Simulation summary

Within GFN1-xTB (tight binding), GaAl2P3 (Immm) is found to have a V/N of 17.7 Å^3/atom. HgCd2MgS4 (I-42m) was studied in DFT-LDA, where its lowest Γ-point phonon frequency excluding acoustic modes (imaginary reported as negative) equals 41.74 cm^-1. VMnInF6 (P312) was studied in r²SCAN, where its enthalpy of formation equals -2.78 eV/atom. Ta4Zr (Fmmm) was studied in rMS-RPBEl, where its density of states within about 0.2 eV of the Fermi energy equals 1.455 states/eV per atom. ilmenite-type SnCaO3 (-1.5% equibiaxial strain in (0001)) was studied in CHGNet 0.3.0 (machine-learned potential), where its V/N equals 13.6 Å^3/atom. Measurements on unstrained SnCaO3 (R-3) find a volume of 13.29 Å³/atom (diffraction). Within HSE, GaV3O8 (Cm) (magnetic ordering: ferromagnetic) is found to have a magnetic moment of 0.17 μ_B/atom. GeTiO3 (P4mm) (at a pressure of 12 GPa) was studied in SCAN, where its V/N equals 11.1 Å^3/atom. BiIn (P-6m2) (+2% strain along the [0001] axis, no transverse cell relaxation) was studied in r²SCAN, where its average nearest-neighbor distance equals 3.401 Å and its shortest bond length from In to its first coordination sphere equals 3.401 Å. Within PBEsol+DMFT, NiSi2 (C2/m) is found to have a max. long-lived d moment (PM state) of 0.034 μB, a max. d-shell μ_inst of 0.983 μB and a quasiparticle mass enhancement of 1.073. CoCd2 (Fddd) was studied in BEEF-vdW, where its calculated E_gap equals 0.00 eV. C52H46O4 (P-1) (at a pressure of 4 GPa) was studied in r²SCAN+D3(BJ) (remark: doubtful: the cell isn't fully relaxed), where its lowest Γ-point phonon frequency excluding acoustic modes (imaginary reported as negative) equals 52.41 cm^-1. IrTa2 (I4/mmm) (uniaxial strain ∥ [001]: -1%) was studied in GGA-PBEsol, where its V/N equals 16.5 Å^3/atom. BaYCo2O5 (P4/mmm) (spins alternating (001) planes) was studied in GGA-PBEsol, where its V/N equals 11.7 Å^3/atom. Experiment gives BaYCo2O5 (P4/mmm) a volume of 12.61 Å³/atom (diffraction). Ni2SSe2 (R-3m) (at a pressure of 3 GPa) was studied in v2-sregTM, where its density of states within about 0.2 eV of the Fermi energy equals 0.613 states/eV per atom. Al4Zr3 (Immm) was studied in optB88-vdW, where its calculated E_gap equals 0.00 eV. Within r²SCAN+D3(BJ), C7H6Bi2 (P2_1) (remark: doubtful) is found to have an effective mass of electrons of 2.42 m₀. Within PBE0, In6S7 (P2_1/m) is found to have a calculated smallest valence-to-conduction band gap at the same k-point of 1.444 eV. In experiments on it, the band gap is 0.64 eV (single crystal, electrical conductivity and Hall coefficient against temperature). LaAuCdAs2 (P3m1) was studied in HSE, where its elastic constant C44 equals 3.49 GPa and its Poisson's ratio (Hill) equals 0.335. COTe (R3m) (+2% uniaxial strain along [11-20], other dimensions held) was studied in HSE06+D3, where its calculated smallest valence-to-conduction band gap at the same k-point equals 4.165 eV, its ΔE vs. the undeformed cell equals 0.011 meV atom⁻¹ and its axial stress under uniaxial loading (tensile positive) equals 0.108 GPa. NiCoFe2B4 (Amm2) (-1% equibiaxial strain in (010)) was studied in r²SCAN, where its calculated E_gap equals 0.00 eV. Fe3Re13 (Amm2) was studied in GGA-PBEsol, where its spin polarisation near the Fermi level equals -7.13 %. GaCuNi2 (P4/mmm) (at the lattice parameters of Ni2CuSn) was studied in r²SCAN, where its average nearest-neighbor distance equals 2.618 Å and its average distance from the Ga site to its 12 nearest neighbors equals 2.639 Å. Within PET-OMat-S (machine-learned potential), In2CuSb (Amm2) is found to have an enthalpy of formation of 0.04 eV/atom. Within PET-OMat-S (machine-learned potential), Sn2In3Co4Sb (P3m1) is found to have a V/N of 19.0 Å^3/atom. Within SCAN, TlK2CsCl4 (P2/m) is found to have an effective mass of electrons of 0.73 m₀. Within GGA-PBEsol, Mn6NiBi2 (P-62m) (remark: not the ground state) is found to have a density of states within about 0.2 eV of the Fermi energy of 0.952 states/eV per atom, a spin polarisation near the Fermi level of -40.23 %, an arithmetic mean of the Voigt and Reuss shear moduli of 23.42 GPa, a Young's modulus (Voigt–Reuss–Hill average) of 62.90 GPa, an elastic constant C11 of 105.6 GPa and an elastic constant C12 of 69.20 GPa. RuRh2In3 (I4/mmm) (I4/mmm order with 56% unlike pairs) was studied in GGA-PBEsol (remark: doubtful: the average over energy may be far from the value at the Fermi level itself, and can even change the other way), where its density of states within about 0.4 eV of the Fermi energy equals 0.346 states/eV per atom. Ca3SiO (Imma) (uniaxial strain ∥ [010]: +0.5%) was studied in GGA-PBEsol, where its ΔE vs. the undeformed cell equals 0.147 meV atom⁻¹ and its axial stress under uniaxial loading (tensile positive) equals 0.576 GPa. HgMg4S2Te3 (Cm) (at the lattice parameters of Cd4HgS2Te3) was studied in HSE, where its calculated E_gap equals 1.91 eV. Within r²SCAN, Mn6Cd4TeS3Se6 (Pm) (antiferromagnetic order between adjacent (010) planes) is found to have a mass density of 4.707 g cm⁻³ and an average nearest-neighbor distance of 2.510 Å. Within rSCAN, Hf2Zr3N4 (P-3m1) (at 12 GPa) is found to have a calculated E_gap of 0.00 eV. CaAl2As2 (P63/mmc) (on the lattice of CaTl2As2) was studied in r²SCAN, where its incompressibility equals 23 GPa.